formula  space group  system  method  remark  result  measured
Na2LiAu3C6  R32  -  PET-OMat-S+D3(BJ) (machine-learned potential)  -  volume 18.9 Å³ per atom  -
ZrNi2As2  #139  -  r2SCAN meta-GGA  -  density of states within about 0.2 eV of the Fermi level 0.498 states/eV per atom  -
ordered In0.5Al0.25Ga0.25P0.5As0.5  #35  -  DFT (PBEsol)  -  volume 24.0 Å³ per atom  -
tetraarsenic trisulfide (As4S3)  #166  -  DFT-LDA  -  calculated band gap 0.00 eV  -
C7H6N4O  #2  -  HSE06+D3  -  calculated band gap 3.12 eV  -
KMnF3  I4/mcm  -  r2SCAN meta-GGA  not the ground state  largest spin moment on one atom 4.256 μB  KMnF3 (Pnma): ordered moment 4.8 μB (for Mn, give or take 0.2, at 10 K, by neutron diffraction, on a powder)
CdZnSnO4  #51  -  r2SCAN meta-GGA  -  formation energy -1.64 eV per atom  -
silver hydrogen fluoride (AgHF2)  #194  ε_biax = +1.6% in the (0001) plane  HSE06 hybrid DFT  -  volume 14.9 Å³ per atom  -
MgZnGa4O8  Amm2  -  DFT-LDA  doubtful: it includes the strain energy of another functional's geometry  formation energy -2.17 eV per atom  -
diamond-cubic germanium  -  -  DFT (PBEsol)  -  volume 23.0 Å³ per atom  volume 22.64 Å³/atom (298 K, diffraction)
TaAl  Pm-3m  -  DFT-LDA  -  formation energy 0.10 eV per atom  TaAl (phase not stated): formation enthalpy -19.2 kcal/mol (298 K)
NaTaO2  #194  -  rMGGAC  -  mean electron effective mass 1.18 electron masses  -